compound	symmetry	system	functional	remark	result	observed
Pt3In2	Pnma	-	r²SCAN	-	atomic volume 18.5 Å^3/atom	-
ZrNiGe	Pnma	-	r2SCAN+rVV10	-	ΔHf -0.85 eV per atom	-
(110) cubic samarium nickel antimonide Sm3Ni3Sb4 surface	I-43d, No. 220	-	r²SCAN	on (110)	r2SCAN E_act for surface dissociation of NH3 (gas-phase initial state) 0.00 eV	-
Ti7O13	C2/m	-	r²SCAN	the magnetic order is undecided	net spin moment 0.00 μB per atom	-
monoclinic copper platinum oxide CuPt2O3	P2/m, No. 10	-	r²SCAN	-	ΔHf -0.57 eV per atom	-
trigonal WSeS (tungsten sulfide selenide)	P-3m1, No. 164	-	r2SCAN+rVV10	-	atomic volume 19.4 Å^3/atom	-
B13C2	R-3m	-	r²SCAN	-	bulk modulus K 229 GPa	bulk modulus = 239 GPa (trigonal boron carbide, ordered, single crystal, 293 K, single-crystal XRD in diamond anvil cell)
Li7NbO6	R3	-	r²SCAN	-	shear elastic modulus 62 GPa; Young's modulus (Y) 156 GPa	-
(001) tetragonal Ir8Sr3Ge7Si surface	P4mm, No. 99	slab: large	the study of adsorption in BEEF-vdW (on RPBE's structures)	-	σ_BEEF-vdW(ΔE_ads(H)) 0.19 eV; Bayesian error estimate for the CO adsorption energy (BEEF-vdW) 0.15 eV; Bayesian error estimate (BEEF-vdW) for the difference in hydrogen and CO adsorption energies 0.11 eV	-
Ti2Ta2Ni11Te	I-4m2	-	r²SCAN	-	net spin moment 0.00 μB per atom	-
orthorhombic yttrium gold oxide Y3AuO6	Cmmm, No. 65	-	GGA-PBEsol	-	volumetric mass density 6.58 g/cm^3; decomposition energy (negative if stable) 21 meV atom⁻¹	-
rhombohedral Al2Ca2Ge2Te	R-3m, No. 166	start: HSE06	GW (G0W0@HSE06)	-	calculated bandgap energy 0.60 eV	-
pyrochlore Hf2Dy2O7	-	-	r²SCAN	-	ΔHf -3.85 eV per atom	-
tetragonal hafnium gold carbide Hf2AuC	P4/nmm, No. 129	-	r²SCAN	-	atomic volume 16.1 Å^3/atom	-
Bi7As9O24	P1	-	r²SCAN	-	net spin moment 0.00 μB per atom	-
rhombohedral zinc hafnium tungsten oxide Zn16Hf15WO48	R3, No. 146	-	HSE	-	ΔHf -2.65 eV per atom	-
monoclinic sodium lithium tantalum oxide NaLi2TaO4	C2/c, No. 15	-	r²SCAN	-	calculated bandgap energy 5.17 eV	-
trigonal Ca6C9H9Br10Cl2	P-3, No. 147	-	HSE	-	calculated Eg (with SOC) 3.20 eV	-
La3Sc2Sn3	P63/mcm	-	r2SCAN+rVV10	-	largest local moment 0.41 μB; saturation magnetization 0.14 T; magnitude of the spin polarization at the Fermi level 46 %	-
orthorhombic sodium zirconium nitride NaZr2N3	Immm, No. 71	-	r²SCAN	-	electronic contribution to the dielectric constant from r2SCAN 8.80	-
Cs2InGaO4	I-4	-	HSE	-	calculated bandgap energy 4.04 eV	-
(312) monoclinic Sc-Rh-Ga compound Sc2Rh3Ga9 surface	C2/c, No. 15	-	r²SCAN	-	surface energy σ 1.49 J/m^2	-
Sr2HfSi8O20	I422	-	PBE0	-	atomic volume 13.1 Å^3/atom	-
orthorhombic Ta2Si3As	Cmcm, No. 63	-	r²SCAN	-	ΔHf -0.40 eV per atom	-